First-principles data

Calculations on LiVF3 [Pmn2_1, orthorhombic] with r2SCAN+U yield an average volume per atom of 11.3 Å3/atom.
Calculations on K4CdZnS4 [I222, orthorhombic] with r2SCAN+rVV10 yield an average volume per atom of 27.0 Å3/atom.
Calculations on Fe4Al3CrO12 [R3] with r2SCAN+U yield an average volume per atom of 9.5 Å3/atom.
Calculations on Lu7Cr5O18 [P21/c] with r2SCAN+U yield an average volume per atom of 11.0 Å3/atom.
Calculations on Bi2InO4Cl [P4/mmm, tetragonal] with DFT-r2SCAN yield an average volume per atom of 16.2 Å3/atom.
With r2SCAN+rVV10, we obtain for Pb4Te3Se [R3m] an average volume per atom of 33.4 Å3/atom.
With rev-vdW-DF2, we obtain for SnSe [P6_3mc, hexagonal] an average volume per atom of 29.2 Å3/atom. Experimentally, SnSe (Fm-3m) has a volume of 27.27 Å³/atom (diffraction).
Calculations on CeNiBN [P4/nmm, tetragonal] with DFT-r2SCAN yield an average volume per atom of 12.1 Å3/atom.
With DFT-PBE, we obtain for Cs4PTe [P-3m1, trigonal] an average volume per atom of 51.1 Å3/atom.
With optB86b-vdW, we obtain for LaHBr2 [P6_3/mmc, hexagonal] an average volume per atom of 25.2 Å3/atom.
Calculations on La2CCl2 [P-3m1, trigonal] with r2SCAN+D4 yield an average volume per atom of 26.4 Å3/atom.
With DFT-PBE, we obtain for RbTbTe2 [R-3m] an average volume per atom of 38.2 Å3/atom.
Calculations on NaErCl4 [P2/c, monoclinic] with DFT-PBE yield an average volume per atom of 28.4 Å3/atom.
With DFT-r2SCAN, we obtain for Na2YCo3O8 [R-3m, rhombohedral] an average volume per atom of 11.2 Å3/atom.
With r2SCAN+U, we obtain for MgMo2O7 [R-3m, rhombohedral] an average volume per atom of 20.9 Å3/atom. Experiment gives MgMo2O7 (P21/c) a volume of 15.68 Å³/atom (diffraction).
With DFT-HSE06, we obtain for KBa2Ta3O10 [Amm2, orthorhombic] an average volume per atom of 14.3 Å3/atom.